Computed values

Task: estimate the DD-r²SCANH result for MgPb2ZnTe4 (I-4).
Answer: computed band gap 1.46 eV

Task: estimate the GW (G₀W₀@HSE06) result for delafossite CuGaO2 (R-3m) (+3.38% shear strain between [1-100] and [0001]).
Answer: computed band gap 2.86 eV
Measurements on unstrained CuGaO2 (R-3m) find a band gap of 2.55 eV (powder, optical absorption).

Task: estimate the rev-vdW-DF2 result for PdS6Br2 (P-1) (-1% uniaxial strain along [001]).
Answer: computed band gap 0.95 eV

Q: What does DFT-r2SCAN give for TiWO5 (Amm2) (-3% biaxial strain in the (010) plane)?
A: The computed band gap is 0.00 eV.

Task: estimate the DFT-PBEsol result for La2AsPO8 (I-4) (+2% uniaxial strain along [100], other dimensions held).
Answer: computed band gap 4.10 eV

Task: estimate the HSE06+D3(BJ) result for Sc3GaSb4Se4Te8 (Pm).
Answer: computed band gap 0.00 eV

Q: What does WC give for SrCa2Cu9 (R-3m) (-2% biaxial strain in the (0001) plane)?
A: The computed band gap is 0.00 eV.

Task: estimate the DFT (LDA) result for Ta7W (R-3m).
Answer: computed band gap 0.00 eV